Calculated properties

- orthorhombic CHfN2Ti2 in Imm2, -1% uniaxial strain along [100]: PET-OMAD-S (machine-learned potential) ΔE vs. the undeformed cell 1.322 meV per atom, applied uniaxial stress (σ > 0 for tension) -4.119 GPa
- Zr4WSi5 in R-3m, at 6 GPa: r²SCAN ΔV/V -4.189 %
- tetragonal CoCu5 in P4/mmm: EAM (force field) arithmetic mean of the Voigt and Reuss shear moduli 51.85 GPa, Young's modulus (Voigt–Reuss–Hill average) 137.7 GPa, c11 230.8 GPa, c12 61.41 GPa, c13 113.6 GPa, c33 161.0 GPa
- tetragonal BaBi2Ru in I4/mmm: GGA-PBE average volume per atom 31.4 Å³/atom
- rocksalt scandium mononitride in Fm-3m, -3.6% uniaxial strain along [110]: GGA-PBE DOS within ~0.2 eV of EF 0.029 states/eV per atom
- gray arsenic in R-3m, +2.4% uniaxial strain along [1-100]: PBE+D3(BJ) average transverse strain -0.776 %
- monoclinic Al2GaP3 in Cc: GGA-PBE (remark: doubtful: it includes the strain energy of another functional's geometry) formation enthalpy -0.55 eV atom⁻¹
- B2 RuZr: PET-OMAD-S (machine-learned potential) average volume per atom 16.8 Å³/atom [expt.: volume 17.21 Å³/atom (diffraction)]